compound & space group & case & functional & remark & result & expt. \\
\hline
MgTe & Fm-3m & - & DFT (PBEsol) & - & atomic volume 25.7 Å³ per atom & MgTe (P63mc): volume 32.42 Å³/atom (diffraction) \\
ZnIn2S4 & Fd-3m & +1.6% uniaxial strain along [111] & DFT-LDA & - & energy relative to the unstrained structure 1.799 meV per atom; stress along the uniaxial loading direction (positive for tension) 1.834 GPa & - \\
NbMnCoAl & #216 & under biaxial strain of -1.5% in the (001) plane, other dimensions fixed & DFT (PBEsol) & without LO-TO splitting & maximum zone-center phonon frequency (no LO-TO splitting) 359 cm^-1 & - \\
LiMg$_2$Pt & #225 & under biaxial strain of +1% in the (001) plane & revPBE & - & D(E) averaged from about 0.2 eV below to about 0.2 eV above E$_F$ 0.381 states/eV per atom; mean Fermi speed 7.981 10⁵ m/s; energy relative to the unstrained structure 0.541 meV per atom; average in-plane normal stress (+ tensile, − compressive) 0.708 GPa & - \\
VMo4Si10 & I4/mmm & +1.6% uniaxial strain along [001] & PET-OMAD-S (machine-learned potential) & - & atomic volume 13.3 Å³ per atom & - \\
Co2FeIn & Fm-3m & on the lattice of Co2FeAl & DFT (PBE) & - & magnetic moment 1.25 μ_B/atom & - \\
Sc$_2$AlGaN$_4$ & #2 & ordered P$\bar{1}$ structure with 80% unlike-atom pairs & r²SCAN+rVV10 & doubtful: it includes the strain energy of another functional's geometry & total energy with respect to the Cm-ordered phase 3.036 meV per atom & - \\
Ga$_2$AlP$_3$ & #9 & [001] axis strained uniaxially by +0.75% & GFN1-xTB (tight binding) & - & energy relative to the unstrained structure 0.382 meV per atom; stress along the uniaxial loading direction (positive for tension) 0.755 GPa & - \\
GeSi7 & Pm & +1.5% shear strain between [010] and [100] & DFT-LDA & - & calculated bandgap energy 0.17 eV & - \\
TiTaWN$_3$ & #6 & - & r²SCAN+rVV10 & doubtful: it includes the strain energy of another functional's geometry & ΔE$_f$ -1.32 eV per atom & - \\
Ti$_2$GeSi$_3$ & #5 & under biaxial strain of -4.5% in the (001) plane & DFT (PBEsol) & - & largest Ti–ligand distance in the first coordination shell 2.676 Å; strain along the (001) plane normal 1.398 % & - \\
PbSiCSn & #160 & - & r²SCAN+rVV10 & - & D(E) averaged from about 0.2 eV below to about 0.2 eV above E$_F$ 0.286 states/eV per atom & - \\
BaPbZr$_2$O$_6$ & #123 & [001] axis strained uniaxially by -0.8% & RPBE & - & calculated bandgap energy 3.49 eV & - \\
high tridymite (SiO$_2$) & - & under biaxial strain of +0.8% in the (10$\bar{1}$0) plane & GLLB-SC & - & CBM effective mass 0.62 m_0 & SiO2 (amorphous): electron mass 0.5 m_e (film, tunnelling effective mass, thermally grown thin oxide, Fowler-Nordheim tunnelling) \\
CaH$_2$O$_2$ & #164 & under biaxial strain of -1.5% in the (0001) plane & PBE+D3(BJ) & - & atomic volume 10.4 Å³ per atom & unstrained CaH2O2 (P-3m1): volume 10.96 Å³/atom (diffraction) \\
CdS & #186 & +1.5% strain along [0001], no Poisson relaxation & Stillinger-Weber (force field) & - & energy relative to the unstrained structure 2.103 meV per atom; stress along the uniaxial loading direction (positive for tension) 1.801 GPa & - \\
BaPd$_2$As$_2$ & #12 & - & DFT-LDA & - & atomic volume 20.4 Å³ per atom & - \\
Zn2SnSiO6 & R3 & - & DFT (PBE) & - & CBM effective mass 0.24 m_0 & - \\
NiAg & Cmmm & - & revTPSS & doubtful: it includes the strain energy of another functional's geometry & ΔE$_f$ 0.35 eV per atom & - \\
MoReSe4 & - & sheet, -0.5% biaxial strain in its plane & r2SCAN meta-GGA & - & work function φ 4.35 eV & - \\
Ge3Se2S4 & P-1 & - & WC & - & CBM effective mass 0.32 m_0 & - \\
Mo$_4$AlSe$_8$ & #216 & - & DFT (PBE) & - & ΔE$_f$ -0.63 eV per atom & - \\
ZrSn$_3$S$_6$Se$_2$ & #8 & - & MACE-MPA-0 (machine-learned potential) & - & lowest optical-branch frequency at the BZ center (negative for an imaginary mode) 49.32 cm^-1 & - \\
pyrophanite (MnTiO$_3$) & #148 & - & DFT (PBE) & - & calculated lowest direct band-gap energy E$_{dir}$ 1.452 eV & - \\